| Crystal | Space group | expt. | Theory | Remark | Formation energy [eV per atom] |
|---|---|---|---|---|---|
| K2TaBiO6 | Fm-3m | - | r2SCAN+rVV10 | - | -2.14 |
| Ba2MgInAu4Zn4 | C2/m | - | MACE-MPA-0 (machine-learned potential) | - | -0.47 |
| orthorhombic GaSrBaGe | Amm2 | - | DFT-LDA | - | -0.57 |
| monoclinic ordered Ta$_{0.5}$Nb$_{0.5}$Pt | C2/m | - | DFT-LDA | doubtful: it includes the strain energy of another functional's geometry | -0.66 |
| triclinic Hg$_2$Cd$_2$BeTe$_5$ | P1 | - | r²SCAN | - | -0.38 |
| rhombohedral Al$_3$CuTa$_2$ | R-3m | - | GGA-PBEsol | - | -0.36 |
| K2CaTa2O7 | I4/mmm | - | r2SCAN+D3(BJ) | - | -3.01 |
| tetragonal Al$_2$InSc$_2$N$_5$ | I4mm | - | r²SCAN | - | -1.26 |
| rhombohedral ordered Ga$_{0.75}$Al$_{0.25}$N | R3m | - | GGA-PBEsol | - | -0.80 |
| cubic HgAt | F-43m | - | GGA-PBEsol | - | -0.05 |
| PdTeIBr | P21/m | - | r2SCAN+D3(BJ) | - | -0.50 |
| rhombohedral ordered ScSe$_{0.5}$S$_{0.5}$ | R3m | - | TPSS | - | -1.87 |
| tetragonal Rh$_2$ZnMgN$_2$ | P4/mmm | - | PET-OMAD-S (machine-learned potential) | - | -0.10 |
| cubic SrBa$_2$SeO$_6$ | Fm-3m | - | GGA-PBEsol | - | -2.25 |
| tetragonal CuLaBaS$_4$ | I4mm | - | MACE-MPA-0 (machine-learned potential) | - | -1.38 |
| tetragonal Bi$_2$O$_2$Se | I4/mmm | formation enthalpy = -437.7 kJ/mol (298 K, temperature dependence of measured decomposition pressure) | DFT-LDA | - | -1.17 |
| trigonal Be$_2$HgPbTe$_4$ | P3m1 | - | PET-MAD-S 1.6 (machine-learned potential) | - | -0.26 |
| tetragonal TlCdCsF4 | I4mm | - | vdW-DF-cx | - | -2.41 |
| cubic CuNiMg$_2$ | Fm-3m | - | DFT-LDA | - | -0.09 |
| rhombohedral Al$_5$Ga$_3$As$_4$Sb$_4$ | R3m | - | r2SCAN-L | doubtful: it includes the strain energy of another functional's geometry | -0.34 |
| tetragonal InCuTiZr | P4mm | - | mBEEF | doubtful: it includes the strain energy of another functional's geometry | -0.22 |
| rhombohedral In$_3$AlZnCdO$_8$ | R3m | - | DFT-LDA | - | -1.98 |
| orthorhombic CdSrBaF$_6$ | Imm2 | - | GAM | doubtful: it includes the strain energy of another functional's geometry | -3.35 |
| orthorhombic Cl$_3$F | Cmc2$_1$ | - | PBEsol+D3 | - | -0.48 |